TaW (Cmmm), -2.4% biaxial strain in the (100) plane; GGA-PBEsol; V/N: 16.1 Å3/atom
BiSb (P63/mmc); PBE+D4; ΔHf: 0.08 eV/atom
MoWO6 (P4mm); revPBE; V/N: 14.8 Å3/atom
VTiO4 (Pmmm); GGA-PBE; magnetic moment per atom: 0.17 μ_B/atom
Mn4Co3CdO12 (Im-3); PBE+U; V/N: 10.2 Å3/atom
As4P3I3, two-dimensional structure, +4% biaxial strain in its plane; r²SCAN (remark: doubtful); conduction band minimum below the vacuum level: 5.43 eV
B2 MgAg (Pm-3m), at 16 GPa; GGA-PBEsol; density of states N(E) averaged over approximately EF ± 0.2 eV: 0.257 states/eV per atom; average Fermi velocity: 13.21 10⁵ m/s; melting point: 1837 K [experimental value: MgAg (Pm-3m) at ambient pressure: melting point = 1093 K]
NaCl-type tin monophosphide; PET-MAD-S 1.6 (machine-learned potential); bulk modulus B: 72 GPa
cubic BaZrO3 (Pm-3m), +0.8% biaxial strain in the (110) plane; GGA-PBE (remark: without LO-TO splitting); ω_max(Γ): 466 1/cm [experimental value: unstrained BaZrO3 (cubic perovskite, Pm-3m): highest zone-centre phonon = 516 cm⁻¹ (single crystal, infrared reflectivity with Kramers-Kronig analysis)]
VBiS4 (P-6m2); r2SCAN+rVV10; magnetic moment per atom: 0.16 μ_B/atom
CsGeBrCl2 (P4/mmm); GGA-PBE; computed Eg^dir: 0.738 eV
ScLaSi2O7 (C2); GGA-PBEsol; V/N: 12.7 Å3/atom
ZrCl4 (zirconium tetrachloride) (P2/c), -4.5% uniaxial strain along [010], other dimensions held; r²SCAN; me*: 2.76 m₀
BiSbTe3, two-dimensional structure; PBE0@PBE; computed Eg^dir: 1.960 eV
FeRuBi2O6 (Cm); GGA-PBE; ΔHf: -1.01 eV/atom
LiOH (lithium hydroxide) (P4/nmm), +1% biaxial strain in the (001) plane; DFT-LDA; computed band-gap energy: 4.18 eV
HfGe2SiO8 (Pm), +1.6% biaxial strain in the (001) plane, other dimensions held; DFT-LDA (remark: doubtful: it includes the strain energy of another functional's geometry); strain energy Es: 14.69 meV/atom
TlGaSeTe (C2); MACE-MPA-0 (machine-learned potential); lowest ω_opt(Γ) (< 0 if imaginary): 15.92 1/cm
AgCuAl4 (Cmmm); revPBE; density of states N(E) averaged over approximately EF ± 0.2 eV: 0.302 states/eV per atom
In2AlAsSb2 (Imm2), at 1.5 GPa; r²SCAN; longest Al–X distance (X = first-shell neighbor): 2.642 Å; relative volume variation: -2.704 %
SnAu3Pd (P3m1); revPBE; density of states N(E) averaged over approximately EF ± 0.2 eV: 0.419 states/eV per atom
Ga3InAs4 (P-43m), +1.2% biaxial strain in the (001) plane; HSE06+D3(BJ)-ATM (remark: doubtful: it includes the strain energy of another functional's geometry); strain energy Es: 5.723 meV/atom
Ga2SeS, two-dimensional structure, -0.5% biaxial strain in its plane; HSE06@PBE (remark: doubtful); ionization potential (IP): 6.63 eV
Sn2HfSiO8 (P2/m); optB88-vdW; me*: 0.29 m₀
Ti2ZrSr3O9 (Cmmm); rigid-ion Morse (force field); bulk modulus B: 171 GPa
B2Se3 (R-3c); rev-vdW-DF2 (remark: without LO-TO splitting); ω_max(Γ): 741 1/cm
AlMgNi6C2 (P4/mmm), at 15 GPa; AM05; V/N: 9.9 Å3/atom
AlIn2P2As (P3m1), +3% biaxial strain in the (0001) plane; SevenNet-0 (machine-learned potential); strain energy Es: 15.71 meV/atom; direction-averaged in-plane stress σip (positive for tension): 3.213 GPa
NbTaLiNaO6 (R3), +1% uniaxial strain along [1-100], other dimensions held; PBE0@PBE; computed Eg^dir: 5.759 eV
Al2NiRu (P4/mmm), +1.6% biaxial strain in the (001) plane, other dimensions held; MACE-MPA-0 (machine-learned potential); strain energy Es: 8.714 meV/atom; direction-averaged in-plane stress σip (positive for tension): 6.500 GPa
InS (indium monosulfide), two-dimensional structure, +1% biaxial strain in its plane; r²SCAN; conduction band minimum below the vacuum level: 3.62 eV
B2NP (R3m), -2% biaxial strain in the (0001) plane; DFT-LDA (remark: without LO-TO splitting); ω_max(Γ): 1041 1/cm